Simulation summary

cubic Mg2Ge by derived from G0W0@r2SCAN → calculated G0W0 band gap 0.76 eV; vs measured: band gap 0.54 eV (polycrystal)
KNaTa2O5F2 in Ima2, #46 by r2SCAN meta-GGA → net magnetization 0.00 Bohr magnetons per atom
RbAlCl4 in I4_1/a, #88 by DFT-LDA → TDDFT absorption depth at 30.4 nm 128.9 nm, TDDFT absorption depth at 58.4 nm 12.0 nm, reflectance at a wavelength of 30.4 nm from time-dependent density functional theory 0.33 %, reflectance at a wavelength of 58.4 nm from time-dependent density functional theory 6.2 %, attenuation length at λ = 30.4 nm normalized to its value at λ = 58.4 nm 10.7
Ca2MgCd in P4/mmm, #123 by GGA-PBEsol → electrical resistivity due to phonon scattering at 300 K along the least resistive direction 12.55 uOhm cm, ratio of the resistivity along the least conductive direction to that along the most conductive 1.02, phonon contribution to the electrical resistivity at 77 K (Ziman formula) 2.46 uOhm cm, temperature coefficient of the phonon-limited resistivity at 300 K 0.35 % per K, Drude transport lifetime τtr at T = 300 K 13.2 fs, Drude plasma frequency ωp from PBEsol 5.42 eV